Computed values

At the WC level, rhombohedral AuCuTe2 (space group R-3m) shows a DOS near E_F (about ±0.2 eV) of 0.485 states/eV per atom and an average v_F of 8.524 10⁵ m/s.
According to MS2, Sr2ZrRuO6 (space group P4/mbm) has a DOS near E_F (about ±0.4 eV) of 0.365 states/eV per atom.
According to PBEsol, monoclinic In2Ga2AsSb3 (space group Pm) has a calculated density of 5.597 g/cm^3, a mean NN distance of 2.631 angstrom, a lattice parameter a of 7.245 angstrom, a unit-cell edge length b of 4.375 angstrom, a c-axis lattice parameter of 7.574 angstrom and a β angle of the conventional unit cell of 90.04 °.
According to LDA, hexagonal SnNbS4 (space group P-6m2) has a lowest ω_opt(Γ) (< 0 if imaginary) of 36.25 cm⁻¹.
In the lab, TaKO3 (Pm-3m) shows a band gap of 3.5 eV (n-type). According to GW (G₀W₀@PBE), cubic TaKO3 (space group Pm-3m) (uniaxial [110] strain of -1.5%) has a calculated E_gap of 3.4 eV.
In experiments on Ga4PAs3 (alloy, F-43m), the band gap is 1.72 eV (film, photoluminescence). According to GW (G₀W₀@PBE), orthorhombic Ga4PAs3 (space group Pmm2) has a calculated lowest direct band-gap energy E_dir of 1.216 eV.
According to CHGNet 0.3.0 (machine-learned potential), CdHgTe2 (space group P-4m2) (at 1 GPa) has a lowest ω_opt(Γ) (< 0 if imaginary) of 15.66 cm⁻¹.
According to PET-OMat-S (machine-learned potential), Al3BN4 (space group Cm) has a volume of 9 A^3/atom.
According to r²SCAN, Y3ScO6 (space group P3m1) has a calculated lowest direct band-gap energy E_dir of 4.619 eV.
Experiment gives BeO (P63mc) a band gap of 10.63 eV (wurtzite, 77 K, direct). At the GW (G₀W₀@PBE) level, bromellite (BeO) shows a calculated lowest direct band-gap energy E_dir of 10.37 eV.
Measurements on SnSSe (alloy, P-3m1) find a band gap of 1.59 eV (nanostructure, diffuse reflectance). At the GW (G₀W₀@PBE) level, monoclinic SnSSe (space group Cc) shows a calculated E_gap of 2.0 eV.
At the PBEsol level, cubic NbVAg2O6 (space group Fm-3m) shows a volume of 11 A^3/atom.
At the PBEsol level, ZrSiC2 (space group R3m) (-0.8% uniaxial strain along [0001]) shows a calculated lowest direct band-gap energy E_dir of 0.992 eV.
Experiment gives unstrained RbF (Fm-3m) a volume of 22.43 Å³/atom (diffraction). According to PBE, B1 RbF ((110) biaxial strain, ε = -3%) has a volume of 23 A^3/atom.
At the PBE level, ThMn12-type Fe11TiLu (space group Imm2) shows a maximum site-projected spin moment of 2.460 μB.
At the PBE level, tetragonal AlInSb2 (space group P-4m2) ((001) biaxial strain, ε = -0.75%) shows a lattice strain perpendicular to the (001) planes of 0.725 %.